First-principles data

- ordered Hf₁.₅Zr₀.₅NbAl (Pm): r2SCAN volume 19 Å³/atom
- Mn4AsTe2 (I4/mmm): r2SCAN volume 25 Å³/atom
- PHF4 (Pnma): r2SCAN+rVV10 volume 12 Å³/atom
- HgAsP (Pna2₁): r2SCAN+rVV10 volume 25 Å³/atom
- Rh2O3 (R-3c): HSEsol volume 10 Å³/atom
- ErZr₂TaRu₄ (P4/mmm): r2SCAN volume 17 Å³/atom
- Sc3In5O12 (R-3): r2SCAN volume 13 Å³/atom
- BeGaAsTe (Pmn2₁): r2SCAN+rVV10 volume 23 Å³/atom
- AgCuZnSiTe₄ (I4̄): r2SCAN+rVV10 volume 28 Å³/atom
- CaZnO₂ (R3̄m): r2SCAN volume 12 Å³/atom
- Y₂ZnGaSiAsO₂ (R3m): r2SCAN+rVV10 volume 17 Å³/atom
- AgAlGeTe₄ (I4̄): HSE06+D3 volume 29 Å³/atom
- ScHfZrN₃ (P3m1): r2SCAN volume 12 Å³/atom
- ordered Cd₀.₅Zn₀.₅Sb (P2₁/c): r2SCAN+rVV10 volume 26 Å³/atom
- OsTc₃N₂ (P6₃/mmc): r2SCAN volume 11 Å³/atom
- Pt₂HfO₆ (P3̄1m): r2SCAN+U volume 11 Å³/atom
- Nd₂WO₆ (P2/c): r2SCAN+U volume 14 Å³/atom; vs lab value: Nd2WO6 (C2/c): volume 13.86 Å³/atom (diffraction)
- LaTiN₂ (P4/nmm): r2SCAN+rVV10 volume 14 Å³/atom
- CaYHf₂N₄ (Imma): r2SCAN volume 13 Å³/atom
- Cs₂Pd₃PtSe₆ (R3̄m): r2SCAN volume 29 Å³/atom
- CaBi4Ti4O15 (Cmc21): HSE06 volume 13 Å³/atom
- Be3B8O6N6 (Pmm2): r2SCAN volume 8 Å³/atom
- KHI₂ (P2₁/c): r2SCANh volume 38 Å³/atom
- GeAs₂ (Pmc2₁): r2SCAN volume 26 Å³/atom